Computed values

V2FeSi (Fm-3m) was studied in PET-OMat-S (machine-learned potential) (remark: not the ground state), where its lowest optical phonon at the zone centre (negative if imaginary) equals 136.1 cm⁻¹. wurtzite BeTe (P63mc) (-0.75% uniaxial strain along [11-20]) was studied in PBE+SOC, where its volume equals 22 Å³ per atom. MoZrN2 (P63/mmc) (in the unit cell of MoRuN2) was studied in DFT-PBE, where its theoretical band gap equals 0.0 eV. Within Stillinger-Weber (force field), Zn4HgTe5 (Imm2) is found to have a shear modulus (Hill average) of 18.96 GPa, a Young's modulus (Hill average) of 50.54 GPa, a Poisson's ratio (Hill average) of 0.333, a longitudinal speed of sound in a polycrystal of 3.489 km/s, a transverse speed of sound in a polycrystal of 1.746 km/s and an elastic Debye temperature of 189.0 K. MgNb2O6 (P-421m) (+2.25% strain applied along the [110] axis) was studied in DFT-PBE, where its mean transverse strain equals -0.323 %. Cd2HgZnTe4 (Cm) was studied in DFT-PBEsol, where its volume equals 31 Å³ per atom. Within DFT-PBE, Ga2AlN3 (P-3m1) (in the unit cell of Sc2AlN3) is found to have an elastic constant C33 of 380.5 GPa and an elastic constant C44 of 56.20 GPa. BaPt5 (P6/mmm) was studied in DFT-PBEsol, where its density of states within about 0.2 eV of the Fermi level equals 0.629 states/eV per atom. Within DFT-r2SCAN, TlAg3Se2 (C2/m) (-0.8% (001) biaxial strain) is found to have a lattice constant a of 16.36 Å, a lattice constant b of 4.295 Å, a lattice constant c of 8.943 Å, a density of 7.960 g/cm³, a mean distance to the nearest neighbour of 2.752 Å and a shortest distance from Se to its first shell of neighbours of 2.598 Å. Within SCAN, ZrNbC (P2/m) is found to have a density of states within about 0.2 eV of the Fermi level of 0.616 states/eV per atom. HfSiO4 (F-43m) (-1% (111) biaxial strain) was studied in DFT-PBEsol (remark: doubtful), where its hole mass (harmonic mean over directions) equals 1.831 m_e. Within DFT-PBE, Ga3InN4 (C2/m) (on the lattice of Sc3InN4) (remark: doubtful: the gap is so narrow that the bands may be crossed or inverted) is found to have a theoretical smallest direct gap of 0.388 eV. As measured, Ga3InN4 (alloy, P63mc) has a band gap of 2.55 eV (film, 105 nm, 295 K, optical transmission).